Simulation summary

Within OFR2, Bi2InAu2Sb (P-4m2) is found to have a volume of 26.5 Å^3/atom.
Within CHGNet 0.3.0+D3(BJ) (machine-learned potential), stannite-type ZnCu2GeSe4 is found to have a volume of 21.4 Å^3/atom. In experiments on it, the volume is 21.73 Å³/atom (diffraction).
Within PBEsol, TiAg4Se4 (I-42m) is found to have a volume of 23.8 Å^3/atom.
Cr3VS6 (R-3) was studied in PBEsol (remark: not the ground state), where its volume equals 16.2 Å^3/atom.
Na5CuSbAs (R3m) was studied in r²SCAN, where its volume equals 24.4 Å^3/atom.
Mg6ZnAl (Amm2) was studied in OFR2, where its volume equals 19.9 Å^3/atom.
Within PET-MAD-S 1.6+D3(BJ) (machine-learned potential), HfPtSi (F-43m) (at 2.5 GPa) is found to have a volume of 18.1 Å^3/atom. In the lab, HfPtSi (Pnma) at ambient pressure shows a volume of 15.91 Å³/atom (diffraction).
Within PBEsol, Al3Ga2InSb6 (P3m1) (pressurized to 1 GPa) is found to have a volume of 29.3 Å^3/atom.
Within r²SCAN, Ga3NAs2 (P3m1) is found to have a volume of 18.8 Å^3/atom.
ZnAu3 (I4/mmm) was studied in PET-OMAD-S (machine-learned potential), where its volume equals 16.2 Å^3/atom. When ZnAu3 (Cmce) is measured, the volume is 16.26 Å³/atom (diffraction).
Within r²SCAN+SOC, ZnCu2SiS3Se (Cm) is found to have a volume of 18.6 Å^3/atom.
Within PBEsol, SnCuPTe (R3m) is found to have a volume of 25.3 Å^3/atom.
Within r²SCAN, HgLaAsO (P4/nmm) is found to have a volume of 20.8 Å^3/atom.
ZnCu2GeTe4 (I-4) (uniaxial strain ε = -1% along [100]) was studied in r²SCAN+D3(BJ)-ATM, where its volume equals 26.7 Å^3/atom.
Within PET-OMAD-S (machine-learned potential), Cd6S5Se (R3m) is found to have a volume of 25.3 Å^3/atom.
AlGaZn2Ca (F222) was studied in optPBE-vdW, where its volume equals 19.6 Å^3/atom.
Within TPSS, Al3NPAs (P3m1) is found to have a volume of 17.8 Å^3/atom.
Sn4CoFe (I422) was studied in BEEF-vdW (remark: doubtful), where its volume equals 19.4 Å^3/atom.
Within HISS+SOC, Ga3InP2Sb2 (R3m) is found to have a volume of 25.3 Å^3/atom.
Within PBEsol, Nb6TaTi (Amm2) is found to have a volume of 17.4 Å^3/atom.
Within PBEsol, Zn2CdMg2O5 (R-3m) (uniaxial strain ε = +1.5% along [1-100]) is found to have a volume of 10.3 Å^3/atom.
Within SevenNet-0 (machine-learned potential), TiCoIrSn (I-4m2) (remark: doubtful: it relaxed to a cell whose proportions differ from the given one's by over 8%) is found to have a volume of 15.3 Å^3/atom.
InFe2Ti3 (P4/mmm) was studied in MACE-MPA-0 (machine-learned potential), where its volume equals 15.1 Å^3/atom.
CSi3 (P-6m2) ((0001) in-plane biaxial strain of +2.25%) was studied in r²SCAN, where its volume equals 15.4 Å^3/atom.
Within vdW-DF3-opt1, Cu2RhIr (P4mm) is found to have a volume of 12.8 Å^3/atom.
Within HSE06, GaAg2Pd2 (Fmmm) is found to have a volume of 15.8 Å^3/atom.
GaGeSb2 (R-3m) was studied in PET-OMat-S (machine-learned potential), where its volume equals 24.6 Å^3/atom.
NbCu3SeTe3 (R3m) was studied in PBEsol, where its volume equals 24.3 Å^3/atom.
Within LDA, CuZr2As4 (P-4m2) ((001) in-plane biaxial strain of +0.75%) is found to have a volume of 17.7 Å^3/atom.
Within r²SCAN, RhMo2Nb2Ta (I4mm) (pressurized to 12 GPa) is found to have a volume of 15.7 Å^3/atom.
Within r²SCAN, ordered Al1.75In0.25O3 (Pm) is found to have a volume of 11.2 Å^3/atom.
Within SG4, D0a Cu3Ti (uniaxial strain ε = -0.5% along [100]) is found to have a volume of 12.5 Å^3/atom.